Calculated properties

Calculations on an isolated sheet of Bi2S2Te (R3m, no. 160) (layer number N = 1) with LDA (remark: doubtful) yield an electron affinity (EA) of 5.5 eV.
With BEEF-vdW, we obtain for the (1 0 0) surface of Cu3In (I4/mmm, no. 139) (7.6 Å slab) a near-Fermi-level density of states (DOS, window half-width ≈ 0.2 eV) of 0.364 states/eV per atom.
Calculations on zirconium tritelluride (ZrTe3) (P2_1/m, no. 11) with r2SCAN+D3(BJ) yield a unit cell dimension a of 5.900 Å, a b lattice parameter of 3.921 Å and a c-axis lattice parameter of 10.21 Å. In experiments on ZrTe3 (P21/m), a = 5.89, b = 3.93, c = 10.09 Å (monoclinic ZrTe3 chain structure, on the paper's own axes).
Calculations on a (10-10)-oriented film of TaMoFe4 (≈8 Å thick, Fe → Co substitution at the outermost Fe sites) with r2SCAN (remark: doubtful) yield a work function of 4.4 eV.